Computed values

| formula | symmetry | measured | theory | remark | magnetic moment per atom [Bohr magnetons per atom] |
|---|---|---|---|---|---|
| PdBe₂ | I4/mmm | - | r²SCAN | - | 0.00 |
| ordered Na₁.₇₅Li₀.₂₅O | P4̄3m | - | r²SCAN | - | 0.00 |
| ZnWN₂ | P6₃mc | - | HSE | - | 0.00 |
| LiGeBO₄ | I4̄ | - | HSE | - | 0.00 |
| Ca₂(NO₃)(OH)₃ | P6̄2m | - | r²SCAN | - | 0.00 |
| LaNiBi | F-43m | - | r2SCAN+rVV10 | - | 0.00 |
| Li₂Tm₃PS₄ | R3m | - | r²SCAN | 4f moments left out | 0.00 |
| NbAs | I4₁md | - | r²SCAN | - | 0.00 |
| CaMgN₂H₂ | P3m1 | - | r²SCAN | - | 0.00 |
| antiperovskite Fe₃RhN | - | net moment 1.66 μB/atom (from the saturation magnetisation) | r²SCAN | - | 1.92 |
| Lu₂ThS | R3̄m | - | r²SCAN | - | 0.00 |
| Cs₃HTe | Pm3̄m | - | r²SCAN | - | 0.00 |
| NdIrPt2Be2 | Cccm | - | r2SCAN+rVV10 | 4f moments left out | 0.00 |
| LaAgSn₂O₆ | Pmn2₁ | - | r²SCAN | - | 0.00 |
| Rb₆OTe₂ | P3̄1m | - | r2SCAN+rVV10 | - | 0.00 |
| Pb2OBr2 | Ibam | - | r2SCAN+rVV10 | - | 0.00 |